First-principles data

Compound  Symmetry  Case  Functional  Remark  Result  lab value
MgCdHgTe₃  P4̄m2  -  r2SCAN meta-GGA  -  volume 35 Å³/atom  -
HfPtPd₂  P4/mmm  -  HSE06 hybrid DFT  -  density of states within about 0.2 eV of the Fermi level 0.095 states/eV per atom  -
Al₄P₃As  R3̄m  -  PET-OMAD-S (machine-learned potential)  without LO-TO splitting  top optical phonon 332 cm-1  -
RbBaBi  P63/mmc  on the lattice of RbBaSb  HSE06 hybrid DFT  -  theoretical band gap 0.6 eV  -
CaAl2C2  P-3m1  -  r2SCAN meta-GGA  -  mean electron mass 0.39 m_e  -
CaAuBi  P6₃mc  -  GGA-PBEsol  without LO-TO splitting  top optical phonon 197 cm-1  -
ScCuSi  P63/mmc  +1.6% biaxial strain in the (0001) plane, other dimensions held  PET-MAD-S 1.6 (machine-learned potential)  without LO-TO splitting  top optical phonon 339 cm-1  -
Ga₂SSe₂  Imm2  -  r2SCAN meta-GGA  -  lowest optical phonon at the zone centre (negative if imaginary) 83.54 cm⁻¹; mean lattice thermal conductivity at 300 K 10.15 W/(m K); mean lattice thermal conductivity at 300 K with a single isotope of each element 10.46 W/(m K)  -
InScGaB₂N₅  Cm  -  evGW@r²SCAN  -  theoretical smallest direct gap 2.893 eV  -
WIr7  Fm-3m  -  DFT-LDA  -  density of states within about 0.2 eV of the Fermi level 0.690 states/eV per atom  -
SrMn₂Sb₂  P3̄m1  -  HISS  not the ground state; doubtful: it relaxed to a cell whose proportions differ from the given one's by over 8%  net moment 2.0 μB/atom  -
MgMoN2  P63/mmc  +1.6% biaxial strain in the (11-20) plane  r2SCAN meta-GGA  -  lattice constant a 2.941 Å; lattice constant c 10.69 Å; density 6.221 g/cm³; mean distance to the nearest neighbour 2.135 Å; shortest distance from N to its first shell of neighbours 2.124 Å; longest distance from N to its first shell of neighbours 2.190 Å  unstrained MgMoN2 (P63/mmc): a = 2.911, c = 10.55 Å (powder XRD)
KGaGe  P6₃/mmc  on the lattice of KGaSi  GGA-PBEsol  -  lowest optical phonon at the zone centre (negative if imaginary) 43.36 cm⁻¹  -
ScAu₂Sb  I4/mmm  -  PET-MAD-S 1.6 (machine-learned potential)  without LO-TO splitting  top optical phonon 213 cm-1  -
CaSiN₂  Cmce  -  r²SCAN0  -  theoretical band gap 4.4 eV  CaSiN2 (Pbca): optical gap = 4.5 eV (at an unstated temperature, by diffuse reflectance)
W₂Ti₂S₇Se  P3m1  +1.5% biaxial strain in the (0001) plane  r²SCAN+D3(BJ)  without LO-TO splitting  top optical phonon 420 cm-1  -